PBE+U run on BaV₂O₆·H₂O (space group P2₁2₁2₁) finished: volume = 14.5 Å³/atom
BEEF-vdW run on NaCl-type thorium nitride finished: volume = 17.4 Å³/atom; vs measured: volume = 17.07 Å³/atom (diffraction)
B3LYP run on filled skutterudite Fe₄CeP₁₂ (space group Im-3) finished: volume = 14.4 Å³/atom
BEEF-vdW run on monoclinic molybdenum(IV) oxide (space group P2₁/c) finished: volume = 11.3 Å³/atom; vs measured: volume = 10.96 Å³/atom (diffraction)
HSE06+D3 run on NiLa₃ (space group Pnma) finished: volume = 28.0 Å³/atom
RPBE run on langbeinite dithallium dicadmium sulfate finished: volume = 16.7 Å³/atom; vs measured: volume = 14.89 Å³/atom (295 K, diffraction)
r²SCAN+D3 run on C14 Mn₂Hf finished: volume = 15.6 Å³/atom; vs measured: volume = 14.79 Å³/atom (diffraction)
BEEF-vdW run on GGG (GGG) finished: volume = 12.4 Å³/atom; vs measured: volume = 11.87 Å³/atom (diffraction)
LAK run on B2 caesium chloride finished: volume = 35.3 Å³/atom; vs measured: volume = 34.84 Å³/atom (diffraction)
DFT-LDA run on tungsten(VI) chloride (WCl₆) (space group R-3) finished: volume = 22.7 Å³/atom; vs measured: volume = 25.50 Å³/atom (diffraction)
SCAN run on kesterite-type copper zinc tin sulfide finished: volume = 19.7 Å³/atom; vs measured: volume = 20.02 Å³/atom (293 K, diffraction)
rev-vdW-DF2 run on anti-CdI2-type ditantalum carbide finished: volume = 13.8 Å³/atom; vs measured: volume = 13.77 Å³/atom (293 K, diffraction)
vdW-DF2 run on titanium(III) oxybromide (TiOBr) (space group Pmmn) finished: volume = 20.2 Å³/atom; vs measured: volume = 18.77 Å³/atom (diffraction)
DFT-LDA run on triclinic disilver dimolybdate finished: volume = 12.3 Å³/atom; vs measured: volume = 13.37 Å³/atom (diffraction)
optB88-vdW run on cadmium(II) oxide (CdO) (space group Fm-3m) finished: volume = 13.3 Å³/atom; vs measured: volume = 12.95 Å³/atom (diffraction)
BLYP run on YGG garnet finished: volume = 12.3 Å³/atom; vs measured: volume = 11.55 Å³/atom (diffraction)
vdW-DF3-opt2 run on PbBrF (space group P4/nmm) finished: volume = 22.1 Å³/atom; vs measured: volume = 22.10 Å³/atom (diffraction)
BLYP run on zinc-blende aluminium nitride finished: volume = 10.8 Å³/atom; vs measured: AlN (P63mc): volume = 10.43 Å³/atom (diffraction)
r²SCAN-L run on rock-salt sodium bromide (space group Fm-3m) finished: volume = 25.8 Å³/atom; vs measured: volume = 26.65 Å³/atom (305 K, diffraction)
DFT (PBEsol) run on Pd3Si (space group Pnma) finished: volume = 14.2 Å³/atom
vdW-DF2 run on B11 AgTi (space group P4/nmm) finished: volume = 18.9 Å³/atom; vs measured: AgTi (P4/mmm): volume = 17.17 Å³/atom (diffraction)
DFT-LDA run on monticellite (calcium magnesium orthosilicate) finished: volume = 11.7 Å³/atom; vs measured: volume = 12.20 Å³/atom (diffraction)
vdW-DF2 run on TiAl3-type Pd₃Ta finished: volume = 16.9 Å³/atom; vs measured: volume = 15.01 Å³/atom (diffraction)
SCAN run on α-dimanganese trioxide (space group Pbca) finished: volume = 10.3 Å³/atom; vs measured: volume = 10.44 Å³/atom (diffraction)
r²SCAN+D4 run on Cs2Ag2TiS4 (space group P42/mcm) finished: volume = 27.6 Å³/atom; vs measured: volume = 27.35 Å³/atom (153 K, diffraction)
LAK run on CuSe₃Br (space group Pmna) finished: volume = 27.9 Å³/atom; vs measured: volume = 24.80 Å³/atom (diffraction)
revPBE run on Nb₂Rb₃AsSe₁₁ (space group Cc) finished: volume = 35.5 Å³/atom; vs measured: volume = 29.12 Å³/atom (diffraction)
B3LYP run on dilead trioxide (Pb₂O₃) (space group P2₁/c) finished: volume = 16.3 Å³/atom; vs measured: volume = 15.28 Å³/atom (diffraction)
PBE0 run on thulium nickel borocarbide (TmNi₂B₂C) (space group I4/mmm) finished: volume = 10.4 Å³/atom
r²SCANh run on gallium(III) chloride (GaCl₃) (space group C2/m) finished: volume = 31.1 Å³/atom; vs measured: volume = 29.31 Å³/atom (diffraction)
RPBE run on beryllonite (NaBePO4) (space group P21/c) finished: volume = 11.6 Å³/atom; vs measured: volume = 10.74 Å³/atom (diffraction)
r²SCANh run on Ni3Sn4 (space group C2/m) finished: volume = 17.5 Å³/atom; vs measured: volume = 17.86 Å³/atom (diffraction)